{"formula": "Ga5RuY", "sg": "P4/mmm", "xc": "vdW-DF3-opt2", "density of states within about 0.2 eV of the Fermi energy [states/eV per atom]": 0.343}
{"formula": "TiSrO3", "sg": "R3c", "xc": "r²SCAN+D3(BJ)", "V/N [Å^3/atom]": 11.8, "observed": "TiSrO3 (Pm-3m): volume 11.91 Å³/atom (diffraction)"}
{"formula": "VTiC", "sg": "Pmn2_1", "xc": "r2SCAN", "enthalpy of formation [eV per atom]": -0.68}
{"formula": "AlLaPAs", "sg": "Cm", "xc": "LDA", "enthalpy of formation [eV per atom]": -0.79}
{"formula": "2H-NbS2", "case": "uniaxial strain ∥ [11-20]: +3%", "xc": "HSE06+D3(BJ)", "remark": "without LO-TO splitting", "highest Γ-point phonon frequency [1/cm]": 431, "observed": "unstrained NbS2 (3-layer polytype, R3m): highest zone-centre phonon 450 cm⁻¹ (Raman spectroscopy)"}
{"formula": "AuSc", "sg": "P4/nmm", "xc": "r2SCAN", "density of states within about 0.4 eV of the Fermi energy [states/eV per atom]": 0.880, "highest Gamma-point phonon wavenumber of the calculated cell [1/cm]": 206.8}
{"formula": "SrCa2P2", "sg": "P-3m1", "xc": "PET-OMAD-S (machine-learned potential)", "enthalpy of formation [eV per atom]": -1.15}
{"formula": "AlCuTe2", "sg": "R3m", "xc": "LDA", "remark": "doubtful: it includes the strain energy of another functional's geometry", "enthalpy of formation [eV per atom]": -0.23}
{"formula": "CrVO2", "sg": "R-3m", "xc": "PBEsol", "remark": "not the ground state", "net magnetization [μB/atom]": 0.77}
{"formula": "SnGe5", "sg": "Imm2", "case": "+1.5% biaxial strain in the (010) plane", "xc": "r2SCAN", "frequency of the lowest Γ-point optical mode (negative values denote imaginary frequencies) [1/cm]": 67.83}
{"formula": "ZnHg2PbSe4", "sg": "Pm", "xc": "PET-MAD-S 1.6 (machine-learned potential)", "compression modulus [GPa]": 36}
{"formula": "γ-Mg2GeO4", "case": "+3% strain along the [001] axis, no transverse cell relaxation", "xc": "PBEsol", "remark": "without LO-TO splitting", "highest Γ-point phonon frequency [1/cm]": 717, "observed": "unstrained Mg2GeO4 (Fd-3m): highest zone-centre phonon 777 cm⁻¹ (powder, Raman)"}
{"formula": "NbTa5C2N4", "sg": "Amm2", "xc": "MACE-MPA-0 (machine-learned potential)", "V/N [Å^3/atom]": 11.5}
{"formula": "Cu2ScNaCl6", "sg": "R-3", "xc": "HSE06", "highest Gamma-point phonon wavenumber of the calculated cell [1/cm]": 302.1}
{"formula": "Pd2NiTi3Ge3", "sg": "Amm2", "xc": "mBEEF", "density of states within about 0.2 eV of the Fermi energy [states/eV per atom]": 0.484}
{"formula": "GaMnInF6", "sg": "P312", "xc": "PET-OMat-S (machine-learned potential)", "compression modulus [GPa]": 33}
{"formula": "AlNi", "sg": "R-3m", "xc": "HSE06", "remark": "without LO-TO splitting", "highest Γ-point phonon frequency [1/cm]": 345}
{"formula": "Hg6ZnS2Se5", "sg": "R3m", "case": "+3.38% shear strain between [0001] and [1-100]", "xc": "r2SCAN", "energy difference ΔE with respect to the unstrained lattice [meV atom⁻¹]": 1.285, "shearing stress [GPa]": 0.444}
{"formula": "Pb3GeS4", "sg": "R-3m", "xc": "PBEsol", "modulus of rigidity (Hill average) [GPa]": 36.00, "polycrystalline Young's modulus (Hill) [GPa]": 90.48, "elastic stiffness c11 [GPa]": 105.4, "elastic stiffness c12 [GPa]": 29.33, "elastic stiffness c13 [GPa]": 48.44, "elastic stiffness c33 [GPa]": 94.97}
{"formula": "SnAu2S3", "sg": "Cc", "xc": "HISS+SOC", "theoretical energy gap [eV]": 2.14}
{"formula": "AlSc3Si2", "sg": "Immm", "xc": "HSE06", "density of states within about 0.4 eV of the Fermi energy [states/eV per atom]": 0.416}
{"formula": "Ag2LuLaO2", "sg": "Imma", "xc": "HSE06", "V/N [Å^3/atom]": 19.9}
{"formula": "Al5InN4As2", "sg": "R3", "xc": "LDA", "electron effective mass m* [m_0]": 0.21}
{"formula": "AlV2", "sg": "Cmcm", "xc": "r²SCAN+D3(BJ)", "density of states within about 0.2 eV of the Fermi energy [states/eV per atom]": 0.817}